Simulation summary

TaTi3N [Pm-3m] by SevenNet-0 (machine-learned potential) => polycrystalline P-wave velocity 4.893 km s⁻¹, transverse wave speed cT in a polycrystalline solid 2.363 km s⁻¹, elastic Debye temperature θD 324.5 K
Au3AgNb [Cm] by PBEsol => polycrystalline P-wave velocity 3.803 km s⁻¹, transverse wave speed cT in a polycrystalline solid 1.534 km s⁻¹, elastic Debye temperature θD 201.6 K
Pt3RhIr2Ti2 [Fmmm] by HSE06 => polycrystalline P-wave velocity 5.572 km s⁻¹, transverse wave speed cT in a polycrystalline solid 3.203 km s⁻¹, elastic Debye temperature θD 435.7 K
PdMgTe [F-43m] by PET-MAD-S 1.6 (machine-learned potential) => polycrystalline P-wave velocity 4.145 km s⁻¹, transverse wave speed cT in a polycrystalline solid 2.071 km s⁻¹, elastic Debye temperature θD 248.3 K
pyrite-type ruthenium ditelluride, at 3 GPa by PBEsol => polycrystalline P-wave velocity 5.351 km s⁻¹, transverse wave speed cT in a polycrystalline solid 3.082 km s⁻¹, elastic Debye temperature θD 367.1 K
InAlP2 [Cm] by r2SCAN => polycrystalline P-wave velocity 6.029 km s⁻¹, transverse wave speed cT in a polycrystalline solid 3.351 km s⁻¹, elastic Debye temperature θD 391.0 K
Ni3CoS4 [P-43m] by MACE-MPA-0 (machine-learned potential) => polycrystalline P-wave velocity 4.329 km s⁻¹, transverse wave speed cT in a polycrystalline solid 2.289 km s⁻¹, elastic Debye temperature θD 300.0 K
Cs2SiH6 [Fm-3m] by MACE-MPA-0 (machine-learned potential) => polycrystalline P-wave velocity 3.165 km s⁻¹, transverse wave speed cT in a polycrystalline solid 1.486 km s⁻¹, elastic Debye temperature θD 191.0 K
PbSnTi6 [Amm2] by PBEsol => polycrystalline P-wave velocity 4.925 km s⁻¹, transverse wave speed cT in a polycrystalline solid 2.343 km s⁻¹, elastic Debye temperature θD 301.6 K
MgHg2Be2ZnS6 [Cm] by PBEsol => polycrystalline P-wave velocity 4.703 km s⁻¹, transverse wave speed cT in a polycrystalline solid 2.400 km s⁻¹, elastic Debye temperature θD 297.1 K
V3Ti [Fm-3m] by PET-MAD-S 1.6 (machine-learned potential) => polycrystalline P-wave velocity 4.844 km s⁻¹, transverse wave speed cT in a polycrystalline solid 1.223 km s⁻¹, elastic Debye temperature θD 171.7 K
Cr2Ti2CN [Imma] by PBEsol => polycrystalline P-wave velocity 8.994 km s⁻¹, transverse wave speed cT in a polycrystalline solid 5.251 km s⁻¹, elastic Debye temperature θD 795.5 K
ZrIrCuIn [F-43m] by PET-MAD-S 1.6 (machine-learned potential) => polycrystalline P-wave velocity 4.209 km s⁻¹, transverse wave speed cT in a polycrystalline solid 1.944 km s⁻¹, elastic Debye temperature θD 254.2 K
Cs4Na4PoTe3 [I4mm] by PBEsol => polycrystalline P-wave velocity 2.475 km s⁻¹, transverse wave speed cT in a polycrystalline solid 1.336 km s⁻¹, elastic Debye temperature θD 130.1 K
Na2Hg2TeSe [C2/m] by PBEsol => polycrystalline P-wave velocity 1.785 km s⁻¹, transverse wave speed cT in a polycrystalline solid 0.928 km s⁻¹, elastic Debye temperature θD 100.3 K
Ag4PdRh [Pmmm] by HSE06 => polycrystalline P-wave velocity 3.941 km s⁻¹, transverse wave speed cT in a polycrystalline solid 1.905 km s⁻¹, elastic Debye temperature θD 250.4 K
calcium disilicide (CaSi2) [P4_332] by r2SCAN => polycrystalline P-wave velocity 6.474 km s⁻¹, transverse wave speed cT in a polycrystalline solid 3.241 km s⁻¹, elastic Debye temperature θD 389.8 K
GaIrBe4 [F-43m] by SevenNet-0+D3(BJ) (machine-learned potential) => polycrystalline P-wave velocity 5.884 km s⁻¹, transverse wave speed cT in a polycrystalline solid 2.918 km s⁻¹, elastic Debye temperature θD 462.8 K
B2 RhY by PET-OMAD-S (machine-learned potential) => polycrystalline P-wave velocity 4.295 km s⁻¹, transverse wave speed cT in a polycrystalline solid 1.948 km s⁻¹, elastic Debye temperature θD 243.8 K
BiAl5As2Se3 [Pmm2] by PBEsol => polycrystalline P-wave velocity 4.096 km s⁻¹, transverse wave speed cT in a polycrystalline solid 2.243 km s⁻¹, elastic Debye temperature θD 253.2 K
SrYAl3Ga [R3m] by PBEsol => polycrystalline P-wave velocity 5.488 km s⁻¹, transverse wave speed cT in a polycrystalline solid 3.327 km s⁻¹, elastic Debye temperature θD 397.6 K
Sr2Cu3Al [Cm] by PBEsol => polycrystalline P-wave velocity 3.709 km s⁻¹, transverse wave speed cT in a polycrystalline solid 1.863 km s⁻¹, elastic Debye temperature θD 225.8 K
RhYTe [F-43m] by PET-OMAD-S (machine-learned potential) => polycrystalline P-wave velocity 4.623 km s⁻¹, transverse wave speed cT in a polycrystalline solid 2.417 km s⁻¹, elastic Debye temperature θD 285.9 K
Mg4CuAg3Sb4 [P-43m] by r2SCAN => polycrystalline P-wave velocity 4.116 km s⁻¹, transverse wave speed cT in a polycrystalline solid 2.089 km s⁻¹, elastic Debye temperature θD 248.2 K
zinc-blende GaN [F-43m] by r2SCAN => polycrystalline P-wave velocity 7.524 km s⁻¹, transverse wave speed cT in a polycrystalline solid 4.288 km s⁻¹, elastic Debye temperature θD 629.8 K [expt.: GaN (P63mc): longitudinal speed of sound 7.8 km/s (from the single-crystal elastic constants), transverse speed of sound 4.44 km/s (from the single-crystal elastic constants), Debye temperature 600 K (298 K)]
Mg2InRu3Ir3Sn3 [Imm2] by PBEsol => polycrystalline P-wave velocity 5.117 km s⁻¹, transverse wave speed cT in a polycrystalline solid 2.820 km s⁻¹, elastic Debye temperature θD 373.6 K
Au3AgY4Te2 [Imm2] by r2SCAN => polycrystalline P-wave velocity 3.304 km s⁻¹, transverse wave speed cT in a polycrystalline solid 1.363 km s⁻¹, elastic Debye temperature θD 153.7 K
LuLa3N2Se2F2 [Cm] by PBEsol => polycrystalline P-wave velocity 3.974 km s⁻¹, transverse wave speed cT in a polycrystalline solid 2.146 km s⁻¹, elastic Debye temperature θD 259.5 K
In4BrCl3 [Cm] by PBEsol => polycrystalline P-wave velocity 2.628 km s⁻¹, transverse wave speed cT in a polycrystalline solid 1.323 km s⁻¹, elastic Debye temperature θD 145.0 K
Nb4AsP3 [C2] by PBEsol => polycrystalline P-wave velocity 7.033 km s⁻¹, transverse wave speed cT in a polycrystalline solid 4.003 km s⁻¹, elastic Debye temperature θD 526.5 K
SnCSi6 [Pmm2] by PET-OMat-S (machine-learned potential) => polycrystalline P-wave velocity 6.821 km s⁻¹, transverse wave speed cT in a polycrystalline solid 3.898 km s⁻¹, elastic Debye temperature θD 485.5 K
BiPt4Mn4Sb3 [P-43m] by PET-OMat-S (machine-learned potential) => polycrystalline P-wave velocity 3.755 km s⁻¹, transverse wave speed cT in a polycrystalline solid 1.838 km s⁻¹, elastic Debye temperature θD 224.6 K